formula  space group  system  lab value  method  remark  volume per atom [A^3/atom]
delta-TiH2  Fm-3m  -1.5% biaxial strain in the (110) plane  unstrained TiH2 (Fm-3m): volume 7.25 Å³/atom (diffraction)  DFT (r2SCAN)  -  7.1
trigonal tellurium  P3$_1$21  -  volume 33.77 Å³/atom (diffraction)  r2SCAN+D4  -  34.6
HfNb$_2$N$_3$  P$\bar{3}$m1  -  -  DFT (PBEsol)  -  10.8
BaClI  F$\bar{4}$3m  -  -  DFT (PBEsol)  -  39.5
TaTiWMo  Pmmn  -  -  DFT (r2SCAN)  -  16.4
SC16 gallium arsenide  -  (111)-plane biaxial strain: +1.5%  unstrained GaAs (F-43m): volume 22.59 Å³/atom (diffraction)  MACE-MPA-0+D3(BJ) (machine-learned potential)  -  21.6
ScInSi$_2$O$_7$  C2/c  -  -  MACE-MPA-0 (machine-learned potential)  -  12.2
In$_6$PAs$_4$Sb  Pm  (001)-plane biaxial strain: -2%  -  PET-OMAD-S+D3(BJ) (machine-learned potential)  -  27.1
K4SrSe2F2  P4/mmm  +1.2% uniaxial strain along [001]  -  PBE+D3(BJ)  -  36.4
GeSb$_2$Se$_4$  I$\bar{4}$m2  under 6 GPa  -  revPBE  -  25.4
TiGe  P4/nmm  -  -  revPBE  -  17.2
ordered Hg$_{0.5}$Zn$_{0.5}$S$_{0.5}$Se$_{0.5}$  P3m1  -  -  RPBE  -  26.3
RbN2  I4/mmm  -  -  DFT (LDA)  -  19.3
demicheleite-(Cl) (BiSCl)  Pnma  at 1.5 GPa  BiSCl (Pnma) at ambient pressure: volume 25.33 Å³/atom (diffraction)  PBE+D3  -  25.1
VN  Fm-3m  at 9 GPa  VN (Fm-3m) at ambient pressure: volume 8.77 Å³/atom (diffraction)  BLYP  -  8.8
Zn2STe  R3m  -0.8% biaxial strain in the (0001) plane  -  DFT (PBEsol)  -  23.2
MoGePt  I4mm  -  -  DFT (PBE)  -  16.0
Rb$_2$N$_2$O$_3$Se$_2$S  Pm  (001)-plane biaxial strain: -0.8%  -  DFT (PBEsol)  -  23.5
ordered Hf$_{0.5}$Zr$_{0.5}$Se$_2$  P$\bar{4}$m2  -  -  vdW-DF-C09  -  23.5
titanium dioxide  Fd$\bar{3}$m  (110)-plane biaxial strain: -0.75%  unstrained TiO2 (P42/mnm): volume 10.40 Å³/atom (diffraction)  GFN1-xTB (tight binding)  -  21.0
ZrTiSi4  Amm2  +1% uniaxial strain along [010]  -  DFT (PBE)  -  15.7
aluminum tantalate  P$\bar{4}$m2  -  AlTaO4 (C2/m): volume 11.73 Å³/atom (diffraction)  rev-vdW-DF2  -  9.9
ordered MoS$_{0.5}$Se$_{0.5}$Te  P3m1  -  -  rev-vdW-DF2  -  22.1
InB$_5$As$_6$  Cm  -  -  DFT (PBEsol)  -  15.6
Be$_3$TlPBi$_2$  P$\bar{6}$m2  -  -  PET-MAD-S 1.6 (machine-learned potential)  -  22.0
WMoN2  Pmm2  -1% biaxial strain in the (100) plane  -  MACE-MPA-0 (machine-learned potential)  -  9.7
Hf$_2$InS$_3$  P$\bar{3}$m1  -  -  PET-OMat-S (machine-learned potential)  -  22.3
ScVGe$_4$  F222  -  -  DFT (PBE)  -  16.6
Sr2HfRuO6  I4/m  -2.4% uniaxial strain along [110]  -  SevenNet-l3i5 (machine-learned potential)  -  13.0
InBAsP  Pmn21  -2.4% biaxial strain in the (001) plane  -  PET-OMAD-S+D3(BJ) (machine-learned potential)  -  17.6
Lu$_2$ScAlO$_6$  P4/mmm  -  -  MACE-MPA-0 (machine-learned potential)  -  11.2
Co$_2$Ni$_3$Si$_{10}$  R$\bar{3}$m  (0001)-plane biaxial strain: -1.6%  -  GFN1-xTB (tight binding)  doubtful: it relaxed to a cell whose proportions differ from the given one's by over 8%  15.3